Calculated properties

[PBEsol ΔSCF, scaled to measurement] KSrYF6 (P-6): predicted lowest Ce³⁺ 4f → 5d excitation energy = 5.09 eV